Computed values

[r²SCAN+rVV10] willemite-II Si3N4 (I-43d), neutral N vacancy, 28-atom cell: calculated largest eigenvalue gap in the neighborhood of the Fermi level = 2.028 eV, calculated HOMO-LUMO gap = 0.000 eV; vs observed: undoped Si3N4 (c (cubic), Fd-3m): band gap = 4.8 eV
[DFT-PBEsol] Sn2CdPb3Se6 (Cmmm, orthorhombic): D_calc = 7.464 g/cm³, average distance from each atom to its closest neighbor = 2.905 Å, a-axis length = 6.006 Å, cell length b = 17.84 Å, cell length c = 6.002 Å, average distance d_avg from Se to the 6 nearest atoms = 2.994 Å
[HSE06@PBE] SnGeO4 (I-4m2, tetragonal), (100) face, 7.8 Å film: calculated VBM–CBM gap = 3.3 eV
[DFT-PBEsol] Zn2CdTe3 (I-4m2, tetragonal), (100) face, 6.6 Å film: CBM depth below vacuum = 3.7 eV
[PET-MAD-S 1.6 (machine-learned potential)] B32 ZnLi, (111) face, 7.1 Å film: γ_surf = 0.7 J/m2
[revTPSS] Sc3BiSe2Te4, two-dimensional (2D) nanosheet (remark: doubtful): ionization energy = 5.8 eV
[DFT-PBE] WVCN (R3m, rhombohedral), (11-20) face, 7.6 Å film: calculated VBM–CBM gap = 0.0 eV
[DFT-PBE] NaLiTaNbS6 (R3): conduction-band effective mass = 0.58 mₑ
[DFT-HSE06] 2H-SiGe, (11-20) face, 7.8 Å film, hydrogen-capped: calculated direct band gap = 2.859 eV
[DFT-r2SCAN] Al3Ga2InAs5P (Cm, monoclinic) (remark: doubtful: it includes the strain energy of another functional's geometry): formation energy per atom = -0.5 eV/atom
[DFT-r2SCAN] KO3Cl phase II (R3m): average volume per atom = 16 Å3/atom; vs observed: KO3Cl (P21/m): volume = 17.05 Å³/atom (diffraction)
[HSE06@PBE] ZnHgSSe (R3m, rhombohedral), (11-20) face, 8.1 Å film: CBM depth below vacuum = 4.2 eV
[DFT-PBE] Co12NbTaTi2 (I4/mmm, tetragonal): density of states N(E) averaged over approximately E_F ± 0.4 eV = 1.050 states/eV per atom, degree of spin polarisation around E_F = -54.86 %, maximum spin magnetic moment on a single atom = 1.069 μB, energy relative to the composition-weighted average of TiNbCo6 and TiTaCo6 in their P4/mmm forms = 0.068 meV/atom
[DFT-r2SCAN] 3C-SiC, bismuth at the silicon position (BiSi), 1 in 27 (remark: doubtful): total spin moment per cell = 0.298 μB, maximum spin magnetic moment on a single atom = 0.004 μB
[PBE+rVV10L] Pd2TeSe3 (P21, monoclinic), two-dimensional (2D) nanosheet, 1 layer (remark: doubtful: it includes the strain energy of another functional's geometry): cleavage energy = 0.4 J/m2
[DFT (LDA)] Sn4Si3Ge5 (Cm) (remark: doubtful: it includes the strain energy of another functional's geometry): formation energy per atom = 0.1 eV/atom
[DFT-PBEsol] Ga2Sc2SiO8 (C2/m, monoclinic): average distance d_avg from Ga to the 6 nearest atoms = 2.009 Å
[rev-vdW-DF2] ScGeBiTe4 (R3m, rhombohedral): bulk elastic modulus = 36 GPa
[HSE06@PBE] LuNbO4 (P2/c), (001) surface, 7.8 Å film: CBM depth below vacuum = 2.9 eV
[DFT-r2SCAN] GeSc2SeTe3 (Imm2, orthorhombic), (010) face, 8.7 Å film: average distance from each atom to its closest neighbor = 2.696 Å, z_max − z_min of the slab's atomic positions = 6.373 Å, shortest interatomic distance = 2.535 Å
[DFT-PBE] InGaPSb (P3m1) (remark: doubtful): mean magnitude of the group velocity on the Fermi surface = 3.532 10⁵ m/s
[DFT-PBEsol] PdSe (P63/mmc, hexagonal), (10-10) face, 9.9 Å film: γ_surf = 0.6 J/m2
[DFT-r2SCAN] Ba2H3NO6 (P-62m, hexagonal), potassium at the barium position (KBa), 1 in 4: total spin moment per cell = 0.998 μB, maximum spin magnetic moment on a single atom = 0.133 μB
[DFT-PBEsol] YLa (P-6m2, hexagonal) (remark: without LO-TO splitting): highest optical phonon frequency at Γ = 98 cm⁻¹
[PET-OMat-S (machine-learned potential)] CdPbTe2 (R-3m, rhombohedral), (11-20) face, 6.7 Å film: γ_surf = 0.3 J/m2
[DFT (LDA)] Ta2CaO6 (P42/mnm, tetragonal): calculated VBM–CBM gap = 2.5 eV; vs observed: Ta2CaO6 (phase not stated): band gap = 4.0 eV
[DFT-r2SCAN] RuOsB4 (Pmm2, orthorhombic), (110) face, 9.7 Å film: γ_surf = 2.2 J/m2
[HSE06@PBE] Ta2O5 (Cmmm, orthorhombic), (110) face, 11.1 Å film: calculated VBM–CBM gap = 4.2 eV; vs observed: bulk Ta2O5 (phase not stated): band gap = 4.0 eV (approximate)
[DFT (LDA)] theta-Al2O3: calculated direct band gap = 4.518 eV; vs observed: Al2O3 (α, R-3c): band gap = 8.8 eV (300 K)
[PET-OMat-S (machine-learned potential)] Cd5MgTe5Se (Cm, monoclinic): transverse acoustic velocity v_T in polycrystalline form = 1.599 km s⁻¹, Debye temperature Θ_D from the average sound velocity = 163.6 K
[DFT-r2SCAN] Al2CoO4 spinel, neutral aluminum-on-cobalt antisite defect (AlCo), 56-atom cell (remark: doubtful: the moment doesn't fit the electron count, so bands are partly filled on this k-mesh): total spin moment per cell = 3.039 μB, maximum spin magnetic moment on a single atom = 2.346 μB
[DFT-PBE] NiAs-type CrSb (P63/mmc), (11-20) surface, 8.0 Å film: γ_surf = 1.0 J/m2